Computed values

[SevenNet-l3i5 (machine-learned potential)] Ta4Ag [I4/mmm] (remark: doubtful: it relaxed to a cell whose proportions differ from the given one's by over 8%): formation energy = 0.09 eV/atom
[RPBE] Ag2AuSn [P3m1], +0.5% biaxial strain in the (0001) plane (remark: doubtful): D(E) averaged from about 0.2 eV below to about 0.2 eV above EF = 0.333 states/eV per atom
[DFT (PBE)] ordered W0.25Mo0.75N [P-3m1, #164], +2% uniaxial strain along [1-100]: atomic volume = 10.2 Å^3/atom
[DFT-LDA] InGa2N2As [Cm, #8]: calculated Eg = 0.00 eV
[DFT (PBE)] stannite Cu2HgSnS4: atomic volume = 22.0 Å^3/atom
[MACE-MPA-0 (machine-learned potential)] Ti2SiGe [Pmmm], +0.8% uniaxial strain along [100]: energy relative to the unstrained structure = 0.295 meV atom⁻¹, uniaxial stress (tension positive) = 0.756 GPa
[MACE-MPA-0+D3(BJ) (machine-learned potential)] InGa5As6 [P3m1, #156]: bulk modulus B = 69 GPa
[optB86b-vdW] cubic GaN (remark: without LO-TO splitting): highest optical phonon frequency at Γ = 530 cm⁻¹ [measured: highest zone-centre phonon = 552 cm⁻¹]